We ran PBEsol on anatase titania (#141) (+0.75% uniaxial strain along [100]) (remark: without LO-TO splitting) and found that its ω$_{max}$(Γ) is 617 cm⁻¹. Experimentally, unstrained TiO2 (anatase, I41/amd) has a highest zone-centre phonon of 639 cm⁻¹ (powder, Raman).
We ran PBEsol on Y$_{2}$InN (#194) (remark: without LO-TO splitting) and found that its ω$_{max}$(Γ) is 383 cm⁻¹.
When LaAu$_{4}$Ag$_{2}$ (#139) is calculated with PET-MAD-S 1.6 (machine-learned potential) (remark: without LO-TO splitting), the ω$_{max}$(Γ) is 197 cm⁻¹.
When Ba3SrTa2O9 (P-3m1) (-1% biaxial strain in the (0001) plane) is calculated with r²SCAN (remark: without LO-TO splitting), the ω$_{max}$(Γ) is 844 cm⁻¹.
When HfTi$_{2}$Sn (#47) is calculated with PET-MAD-S 1.6 (machine-learned potential) (remark: without LO-TO splitting), the ω$_{max}$(Γ) is 220 cm⁻¹.
We ran SevenNet-0 (machine-learned potential) on Nb2IrCu (P4/mmm) (remark: doubtful: it relaxed to a cell whose proportions differ from the given one's by over 8%; without LO-TO splitting) and found that its ω$_{max}$(Γ) is 207 cm⁻¹.
We ran PBEsol on CdPt$_{5}$As (#123) (remark: without LO-TO splitting) and found that its ω$_{max}$(Γ) is 236 cm⁻¹.
When Mg$_{2}$HfO$_{4}$ (#12) is calculated with r²SCAN (remark: without LO-TO splitting), the ω$_{max}$(Γ) is 745 cm⁻¹.
We ran PBEsol on Ba2BiTaO6 (C2/m) (remark: without LO-TO splitting) and found that its ω$_{max}$(Γ) is 761 cm⁻¹.
When Pb$_{3}$SnS$_{2}$Se$_{2}$ (#65) is calculated with LDA (remark: without LO-TO splitting), the ω$_{max}$(Γ) is 218 cm⁻¹.
We ran LDA on Cs$_{3}$Au$_{2}$Cl (#71) (remark: without LO-TO splitting) and found that its ω$_{max}$(Γ) is 139 cm⁻¹.
We ran r²SCAN on AgZnVO$_{4}$ (#82) (remark: without LO-TO splitting) and found that its ω$_{max}$(Γ) is 851 cm⁻¹.
We ran r²SCAN on LaRh$_{2}$Zn$_{3}$ (#191) (+2% uniaxial strain along [1-100], other dimensions held) (remark: without LO-TO splitting) and found that its ω$_{max}$(Γ) is 232 cm⁻¹.
When W$_{7}$Ru (#12) is calculated with PBEsol (remark: without LO-TO splitting), the ω$_{max}$(Γ) is 219 cm⁻¹.
We ran r2SCAN+D3(BJ) on Y$_{2}$O$_{2}$BrI (#99) (+6.75% shear strain between [110] and [001]) (remark: without LO-TO splitting) and found that its ω$_{max}$(Γ) is 532 cm⁻¹.
We ran HSE06 on TaNbAsN (Pmm2) (remark: without LO-TO splitting) and found that its ω$_{max}$(Γ) is 529 cm⁻¹.
When Mg2NbZn3 (P4/mmm) is calculated with HSE06 (remark: without LO-TO splitting), the ω$_{max}$(Γ) is 230 cm⁻¹.
We ran PBEsol on MgAs$_{2}$S$_{6}$ (#12) (remark: without LO-TO splitting) and found that its ω$_{max}$(Γ) is 407 cm⁻¹.
We ran PBEsol on CsSnO$_{6}$I (#149) (remark: without LO-TO splitting) and found that its ω$_{max}$(Γ) is 659 cm⁻¹.
We ran BEEF-vdW on B5N2P2As (I-4m2) (remark: without LO-TO splitting) and found that its ω$_{max}$(Γ) is 915 cm⁻¹.
When W2Al (P-3m1) is calculated with HSE06 (remark: without LO-TO splitting), the ω$_{max}$(Γ) is 312 cm⁻¹.
We ran r2SCAN+rVV10 on Pb$_{3}$Zn$_{2}$Te$_{5}$ (#160) (remark: without LO-TO splitting) and found that its ω$_{max}$(Γ) is 193 cm⁻¹.
When KBeAs (#187) (on the lattice of KBeP) is calculated with r²SCAN (remark: without LO-TO splitting), the ω$_{max}$(Γ) is 630 cm⁻¹.
We ran rVV10 on selenium(IV) fluoride (#4) (at 2 GPa) (remark: without LO-TO splitting) and found that its ω$_{max}$(Γ) is 663 cm⁻¹.